Simulation summary

Crystal  Space group  Theory  Remark  Result  lab value
CdZnSi₂O₆  R3  MACE-MPA-0 (machine-learned potential)  -  isotropic shear modulus μ (Hill approximation) 54.86 GPa; aggregate Young's modulus Y (VRH) 140.2 GPa; elastic tensor component C11 337.2 GPa; elastic tensor component C12 132.3 GPa; elastic tensor component C13 36.83 GPa; elastic tensor component C33 91.19 GPa  -
Hg₂SSe  P3m1  PET-OMat-S (machine-learned potential)  -  isotropic shear modulus μ (Hill approximation) 15.45 GPa; aggregate Young's modulus Y (VRH) 41.50 GPa; elastic tensor component C11 65.52 GPa; elastic tensor component C12 36.77 GPa; elastic tensor component C13 29.07 GPa; elastic tensor component C33 76.36 GPa  -
Na₆SnWO₈  P2  PET-MAD-S 1.6 (machine-learned potential)  -  isotropic shear modulus μ (Hill approximation) 45.67 GPa; aggregate Young's modulus Y (VRH) 112.8 GPa  -
zinc-blende ZnTe  -  LDA  -  isotropic shear modulus μ (Hill approximation) 26.34 GPa; aggregate Young's modulus Y (VRH) 68.24 GPa; elastic tensor component C11 78.27 GPa; elastic tensor component C12 44.27 GPa; elastic tensor component C44 35.33 GPa  shear modulus = 23.4 GPa, Young's modulus = 61.1 GPa, C11 = 72.2 GPa (cubic), C12 = 40.78 GPa (cubic, single crystal, 298 K), C44 = 31.2 GPa (cubic)
BiAsSeTe2  R3m  PBE+D3(BJ)  -  isotropic shear modulus μ (Hill approximation) 27.09 GPa; aggregate Young's modulus Y (VRH) 66.76 GPa; elastic tensor component C11 91.87 GPa; elastic tensor component C12 20.66 GPa; elastic tensor component C13 27.98 GPa; elastic tensor component C33 49.38 GPa  -
CsRbAgInI₆  F-43m  PET-MAD-S 1.6 (machine-learned potential)  -  isotropic shear modulus μ (Hill approximation) 11.24 GPa; aggregate Young's modulus Y (VRH) 29.05 GPa; elastic tensor component C11 44.71 GPa; elastic tensor component C12 12.54 GPa; elastic tensor component C44 8.81 GPa  -
RuAg₂Co₃  P3m1  MACE-MPA-0 (machine-learned potential)  -  isotropic shear modulus μ (Hill approximation) 58.44 GPa; aggregate Young's modulus Y (VRH) 155.7 GPa; elastic tensor component C11 278.7 GPa; elastic tensor component C12 132.6 GPa; elastic tensor component C13 85.11 GPa; elastic tensor component C33 242.6 GPa  -
SrBaF₄  P4/mmm  PET-MAD-S 1.6 (machine-learned potential)  -  isotropic shear modulus μ (Hill approximation) 32.25 GPa; aggregate Young's modulus Y (VRH) 83.14 GPa; elastic tensor component C11 106.4 GPa; elastic tensor component C12 42.05 GPa; elastic tensor component C13 45.29 GPa; elastic tensor component C33 114.1 GPa  -
NbP  I41md  PBEsol  -  isotropic shear modulus μ (Hill approximation) 117.1 GPa; aggregate Young's modulus Y (VRH) 294.7 GPa; elastic tensor component C11 350.2 GPa; elastic tensor component C12 166.3 GPa; elastic tensor component C13 133.8 GPa; elastic tensor component C33 280.9 GPa  C11 = 350 GPa (tetragonal non-centrosymmetric, single crystal, 77 K, ultrasound pulse-echo), C33 = 280 GPa (tetragonal, 1.8 K, ultrasound pulse-echo with density)
Ba₂PVO₆  P4/mmm  PET-OMat-S (machine-learned potential)  -  isotropic shear modulus μ (Hill approximation) 79.26 GPa; aggregate Young's modulus Y (VRH) 194.9 GPa; elastic tensor component C11 222.9 GPa; elastic tensor component C12 88.30 GPa; elastic tensor component C13 79.00 GPa; elastic tensor component C33 159.4 GPa  -
β-Mg₂Si  -  PBE  -  isotropic shear modulus μ (Hill approximation) 46.77 GPa; aggregate Young's modulus Y (VRH) 109.2 GPa; elastic tensor component C11 119.0 GPa; elastic tensor component C12 22.63 GPa; elastic tensor component C44 45.84 GPa  shear modulus = 47.6 GPa (single crystal, isotropic average of measured single-crystal elastic constants), Young's modulus = 117.7 GPa, C11 = 121 GPa (single crystal, 298 K, adiabatic), C12 = 22 GPa, C44 = 46.4 GPa (sound velocities)
SrHfSb₂Te₂  P4mm  PBEsol  doubtful  isotropic shear modulus μ (Hill approximation) 33.21 GPa; aggregate Young's modulus Y (VRH) 83.89 GPa; elastic tensor component C11 103.7 GPa; elastic tensor component C12 60.49 GPa; elastic tensor component C13 26.99 GPa; elastic tensor component C33 100.0 GPa  -